Simulation summary

With HSE06@PBE, we obtain for Ga₂S₂Te (No. 109) a calculated max. energy gap near EF of 2.862 eV and a calculated HOMO-LUMO gap of 2.862 eV.
Calculations on a neutral O vacancy (next to 2 Hf and 1 Sn) in Hf₂TiSnO₈ (No. 71) (periodic cell with 24 atoms) with HSE06 yield a calculated max. energy gap near EF of 2.183 eV and a calculated HOMO-LUMO gap of 2.183 eV.
Calculations on a neutral H vacancy (site 1 of 3) in H5As3O10 (P-1) (36-atom cell) with rev-vdW-DF2 yield a calculated max. energy gap near EF of 2.832 eV and a calculated HOMO-LUMO gap of 0.164 eV.
Calculations on a P dopant on an O site in stishovite (SiO₂) (1 out of 16) with PBEsol yield a calculated max. energy gap near EF of 1.348 eV and a calculated HOMO-LUMO gap of 0.660 eV. Measurements on undoped SiO2 (P42/mnm) find an optical gap of 8.75 eV (single crystal, 290 K, optical absorption threshold).
Calculations on a Cl dopant on an O site (4-fold site) in NaCu₇O₄ (No. 12) (1 out of 8) with LDA yield a calculated max. energy gap near EF of 0.512 eV and a calculated HOMO-LUMO gap of 0.000 eV.
With PBEsol, we obtain for Pb₄SnTe₅ (No. 12) a calculated max. energy gap near EF of 0.430 eV and a calculated HOMO-LUMO gap of 0.430 eV. Experiment gives Pb0.8Sn0.2Te (alloy, Fm-3m) a band gap of 0.21 eV (300 K, p-type, electrolyte contact, near-surface region, capacitance-voltage extrapolation).
With HSE06@PBE, we obtain for a neutral O vacancy (site 8 of 10) in Ta₃NbO₁₀ (No. 6) (periodic cell with 28 atoms) a calculated max. energy gap near EF of 3.296 eV and a calculated HOMO-LUMO gap of 1.521 eV.
Calculations on a neutral Sb interstitial in InGaAlSb3 (Cm) (36-atom cell) with HSE06 yield a calculated max. energy gap near EF of 0.215 eV and a calculated HOMO-LUMO gap of 0.000 eV.
Calculations on a neutral Al antisite on the Ga site (site 2 of 2) in InGa₂Al₂Sb₅ (No. 8) (periodic cell with 30 atoms) with r2SCAN+rVV10 yield a calculated max. energy gap near EF of 0.274 eV and a calculated HOMO-LUMO gap of 0.274 eV.
With PBE0@PBE, we obtain for a free-standing 2D crystal of ZrS₂ a calculated max. energy gap near EF of 2.756 eV and a calculated HOMO-LUMO gap of 2.756 eV.
With HSEsol, we obtain for a Ge dopant on an Al site (site 2 of 3) in GaAlAs₂ (No. 156) (dopant: Ge, 8.33%) a calculated max. energy gap near EF of 0.351 eV and a calculated HOMO-LUMO gap of 0.000 eV.
With HSE06@PBE, we obtain for Ba2HfZrO6 (P4/mmm) a calculated max. energy gap near EF of 5.128 eV and a calculated HOMO-LUMO gap of 5.128 eV.
Calculations on a neutral Al vacancy (next to 1 As and 3 P) in Al₂PAs (No. 160) (biaxially strained by +1.2% in the (0001) plane ({111} in cubic notation), cell of 52 atoms) with PBE yield a calculated max. energy gap near EF of 1.273 eV.
With optB88-vdW, we obtain for YLuSe₂F₂ (No. 166) a calculated max. energy gap near EF of 1.867 eV and a calculated HOMO-LUMO gap of 1.867 eV.
With HSE06@PBE, we obtain for a neutral In antisite on the Al site (site 2 of 3) in In₂GaAl₃N₆ (No. 156) (periodic cell with 36 atoms) a calculated max. energy gap near EF of 1.912 eV and a calculated HOMO-LUMO gap of 1.912 eV.
With PBEsol, we obtain for a neutral Si vacancy (site 2 of 2) in HfZrSi₂O₈ (No. 119) (periodic cell with 36 atoms) a calculated max. energy gap near EF of 3.674 eV and a calculated HOMO-LUMO gap of 0.000 eV.
Calculations on GeSi₃O₈ (No. 10) with HSE06@PBE yield a calculated max. energy gap near EF of 5.517 eV and a calculated HOMO-LUMO gap of 5.517 eV.
With LDA, we obtain for BaCaGa₄O₈ (No. 44) a calculated max. energy gap near EF of 3.177 eV and a calculated HOMO-LUMO gap of 3.177 eV.
Calculations on MgSiN2 (P3m1) with r2SCAN0+D4 yield a calculated max. energy gap near EF of 3.934 eV and a calculated HOMO-LUMO gap of 3.934 eV. Experimentally, MgSiN2 (Pna21) has a band gap of 5.6 eV (X-ray emission and absorption).
Calculations on Zn substituting for Ag (next to 4 Br and 2 Cl) in Ag4Br3Cl (Pm-3m) (1 in 16) with r2SCAN+rVV10 yield a calculated max. energy gap near EF of 1.065 eV and a calculated HOMO-LUMO gap of 0.000 eV.
Calculations on ScCu₂InO₄ (No. 164) with PBEsol+U yield a calculated max. energy gap near EF of 1.024 eV and a calculated HOMO-LUMO gap of 1.024 eV.
With HSE06, we obtain for ilmenite-type MnGeO₃ (No. 148) a calculated max. energy gap near EF of 3.533 eV, a calculated HOMO-LUMO gap of 3.533 eV and a largest local magnetic moment (spin contribution) of 4.568 Bohr magnetons. Measurements on it find an ordered moment of 4.6 μB (for Mn, at 4.2 K, by neutron diffraction, on a powder).
With HSE06@PBE, we obtain for a neutral Zr vacancy in perovskite BaZrS₃ (No. 62) (periodic cell with 40 atoms) a calculated max. energy gap near EF of 1.865 eV and a calculated HOMO-LUMO gap of 1.865 eV. Measurements on undoped BaZrS3 (Pnma) find a band gap of 1.78 eV (powder, diffuse reflectance).
With PBE, we obtain for neutral H at an interstitial site in GeSi₂ (No. 44) (periodic cell with 30 atoms) a calculated max. energy gap near EF of 0.404 eV and a calculated HOMO-LUMO gap of 0.000 eV.
With HSE06, we obtain for a neutral Cs vacancy in CsVBr₃ (No. 194) (periodic cell with 30 atoms) (remark: not the ground state) a calculated max. energy gap near EF of 2.524 eV, a calculated HOMO-LUMO gap of 0.122 eV, a total spin moment ms of the cell of 17 Bohr magnetons and a largest local magnetic moment (spin contribution) of 2.539 Bohr magnetons.
With LDA, we obtain for CdZnSeTe (R3m) a calculated max. energy gap near EF of 0.468 eV and a calculated HOMO-LUMO gap of 0.468 eV.
Calculations on LuScTa₂O₈ (No. 3) with r2SCAN yield a calculated max. energy gap near EF of 4.687 eV and a calculated HOMO-LUMO gap of 4.687 eV.
Calculations on 2H delafossite AgAlO₂ with LDA yield a calculated max. energy gap near EF of 1.536 eV and a calculated HOMO-LUMO gap of 1.536 eV. Measurements on AgAlO2 (β, cristobalite type) find a band gap of 2.83 eV.
Calculations on WSSe (No. 156) with GFN1-xTB (tight binding) (remark: doubtful: it relaxed to a cell whose proportions differ from the given one's by over 8%) yield a calculated max. energy gap near EF of 0.777 eV and a calculated HOMO-LUMO gap of 0.777 eV. Experiment gives WSSe (P3m1) an optical gap of 1.84 eV (film, 1 layer, photoluminescence band centre).
Calculations on a neutral Si vacancy (site 5 of 7) in SnSi₇C₈ (No. 6) (periodic cell with 32 atoms) with PBE yield a calculated max. energy gap near EF of 0.995 eV and a calculated HOMO-LUMO gap of 0.361 eV.
Calculations on GaAl₃As₄ (No. 6) with PBE yield a calculated max. energy gap near EF of 1.214 eV and a calculated HOMO-LUMO gap of 1.214 eV. Measurements on Ga0.25Al0.75As (alloy, F-43m) find a band gap of 2.0 eV (300 K, indirect, Schottky barrier photoresponse).
Calculations on neutral interstitial Se in SnSiS₂Se₂ (No. 6) (periodic cell with 24 atoms) with HSE06@PBE yield a calculated max. energy gap near EF of 0.895 eV and a calculated HOMO-LUMO gap of 0.895 eV.